Simulation summary

Calculations on Li2FeBr4 [Cmmm] with DFT (r2SCAN) yield a largest atomic moment of 3.57 μB.
In experiments on NiTa2O6 (P42/mnm), the ordered moment is 1.93 μB (tri-rutile, for Ni, 2 K, neutron powder diffraction). With DFT (r2SCAN), we obtain for NiTa2O6 [P42/mnm] a largest atomic moment of 1.66 μB, a magnetisation of 0.00 T and a lead of parallel spins over the best other order of -7 meV per magnetic atom.
With r2SCAN+U, we obtain for NaCa2Fe2O5 [P-1] a largest atomic moment of 3.99 μB, a magnetisation of 0.10 T and a lead of parallel spins over the best other order of -13.5 meV per magnetic atom.
In the lab, Y2Co17 (R-3m) shows a saturation magnetisation of 1.26 T (Th2Zn17 type). Calculations on Y2Co17 [R-3m] with DFT-PBE yield a largest atomic moment of 1.73 μB, a magnetisation of 1.24 T, a size of the spin polarisation at Fermi level of 71 % and a lead of parallel spins over the best other order of 219 meV per magnetic atom.
Experiment gives MnF3 (monoclinic, C2/c) an ordered moment of 4 μB (for Mn, 4.2 K). Calculations on manganese(III) fluoride [Pm-3m] with DFT-PBE yield a largest atomic moment of 3.33 μB, a magnetisation of 0.81 T, a size of the spin polarisation at Fermi level of 100 % and a lead of parallel spins over the best other order of 68 meV per magnetic atom.
With DFT (r2SCAN), we obtain for MnTi4N5 [P4/nmm] a largest atomic moment of 3.49 μB, a magnetisation of 0.00 T, a size of the spin polarisation at Fermi level of 0.0 % and a lead of parallel spins over the best other order of -109 meV per magnetic atom.
With r2SCAN+U, we obtain for CaVF6 [R-3] (remark: the magnetic order is undecided) a largest atomic moment of 0.79 μB, a magnetisation of 0.10 T and a lead of parallel spins over the best other order of 0.0 meV per magnetic atom.
With DFT (r2SCAN), we obtain for NbCo2IrH [P42/mmc] a largest atomic moment of 0.74 μB, a magnetisation of 0.21 T, a size of the spin polarisation at Fermi level of 58 % and a lead of parallel spins over the best other order of 19.6 meV per magnetic atom.
With r2SCAN+U+rVV10, we obtain for nickel(III) hydroxide [R3c] a largest atomic moment of 1.13 μB, a magnetisation of 0.24 T, a size of the spin polarisation at Fermi level of 100 % and a lead of parallel spins over the best other order of 40 meV per magnetic atom.
With DFT (r2SCAN), we obtain for Li2Ce2MgIr2 [Cmmm] a largest atomic moment of 0.14 μB, a magnetisation of 0.05 T, a size of the spin polarisation at Fermi level of 7 % and a lead of parallel spins over the best other order of 5 meV per magnetic atom.
With hybrid DFT (HSE06), we obtain for TlCoCl3 [R-3c] a largest atomic moment of 2.67 μB, a magnetisation of 0.00 T and a lead of parallel spins over the best other order of -72 meV per magnetic atom.
With r2SCANh, we obtain for CaCo4O5 [Pbcn] a largest atomic moment of 2.43 μB, a magnetisation of 0.00 T and a lead of parallel spins over the best other order of -49 meV per magnetic atom.
With DFT (r2SCAN), we obtain for BaSrRu2O6 [I4/mmm] a largest atomic moment of 1.19 μB, a magnetisation of 0.39 T, a size of the spin polarisation at Fermi level of 65 % and a lead of parallel spins over the best other order of 18 meV per magnetic atom.
With r2SCAN+rVV10, we obtain for CuSe2Br6 [P-1] a largest atomic moment of 0.36 μB, a magnetisation of 0.00 T and a lead of parallel spins over the best other order of -18 meV per magnetic atom.
With r2SCAN+U+rVV10, we obtain for V3HBr5 [Cmcm] (remark: the magnetic order is undecided) a largest atomic moment of 2.20 μB and a magnetisation of 0.16 T.
With r2SCAN+U+rVV10, we obtain for K2AgCrCl6 [P-3m1] a largest atomic moment of 2.75 μB, a magnetisation of 0.00 T and a lead of parallel spins over the best other order of -2 meV per magnetic atom.